DFT results

## BaAlGeH (P3m1)
DFT (LDA) results
calculated E_gap: 0.6 eV

## BaRh₂ (Fd3̄m, No. 227), fixed SrRh₂ cell
r2SCAN+SOC results
calculated E_gap: 0.0 eV
lab value: unstrained BaRh2 (C15, Fd-3m): band gap = 0 eV (a metal, no gap)

## RhCuAl2 (P3m1)
DFT-r2SCAN results
calculated E_gap: 0.0 eV

## LaScO3 (P-6m2)
vdW-DF-C09 results
calculated E_gap: 1.3 eV
lab value: LaScO3 (Pnma): band gap = 6.0 eV (onset of optical conductivity)

## rhombohedral aluminum carbide, +1.5% [0001] uniaxial strain
DFT-PBEsol results
calculated E_gap: 1.2 eV
lab value: unstrained Al4C3 (R-3m): band gap = 3.0 eV (approximate value)

## CsCl-type PdCa (Pm-3m)
DFT-PBE results
calculated E_gap: 0.0 eV

## Rb4I3F (Pm-3m)
DFT-PBEsol results
calculated E_gap: 3.5 eV

## zinc-blende ZnS, +1% [110] uniaxial strain
HSE06@PBE results
calculated E_gap: 3.4 eV
lab value: unstrained ZnS (zincblende, F-43m): band gap = 3.7 eV (300 K)

## alpha-cesium chloride, at 4.5 GPa
DFT-HSE06 results
calculated E_gap: 6.3 eV
lab value: CsCl (Pm-3m) at ambient pressure: band gap = 8.3 eV

## Nb₃CN (R3m, No. 160)
PW91 results
calculated E_gap: 0.0 eV

## ordered Sc₀.₅In₀.₅N (P4̄m2, No. 115), +2% (001) biaxial strain
DFT-HSE06 results
calculated E_gap: 2.4 eV

## Nb₄Ru₂CN (P3̄m1, No. 164)
DFT-PBEsol results
calculated E_gap: 0.0 eV

## ZrVC₂ (R3m, No. 160)
DFT-r2SCAN results
calculated E_gap: 0.0 eV

## half-Heusler ScPtSb
LDA (VWN) results
calculated E_gap: 0.7 eV

## gallium phosphide, at 0.5 GPa
GW (G0W0 from PBEsol) results
calculated E_gap: 2.0 eV
lab value: GaP (zincblende, F-43m) at ambient pressure: band gap = 2.27 eV (300 K, indirect)

## ordered Sn₀.₅Ge₀.₅ (Pmma, No. 51)
PBE+SOC results
calculated E_gap: 0.0 eV

## ordered Ga₀.₅Al₀.₅N (R3̄m, No. 166), +1.6% [0001] uniaxial strain
HSE06@PBE results
calculated E_gap: 3.4 eV

## rock-salt CaS (Fm-3m), +0.8% biaxial strain in the (111) plane
PBE0@PBE results
calculated E_gap: 4.2 eV
lab value: unstrained CaS (Fm-3m): band gap = 4.4 eV (indirect)

## β-lithium aluminide (Fd3̄m, No. 227), -3% [111] uniaxial strain
DFT-PBE results
calculated E_gap: 0.0 eV
lab value: unstrained LiAl (NaTl type, Fd-3m): band gap = 0 eV (metallic, no gap)

## cubic boron arsenide, +2.4% [001] uniaxial strain
GW (G0W0 from PBE) results
calculated E_gap: 1.6 eV
lab value: unstrained BAs (zincblende, F-43m): band gap = 1.82 eV

## half-Heusler TiNiSn (F-43m)
GW (G0W0 from PBE) results
calculated E_gap: 0.7 eV

## HfZr2C3 (I4/mmm)
DFT (LDA) results
calculated E_gap: 0.0 eV

## RbO₃Cl (R3m, No. 160), fixed RbO₃Br cell
DFT-r2SCAN results
calculated E_gap: 5.8 eV

## brucite MgH₂O₂ (P3̄m1, No. 164), (0001)-plane biaxial strain: +3%, cell clamped out of plane
GW (G0W0 from LDA) results
calculated E_gap: 7.2 eV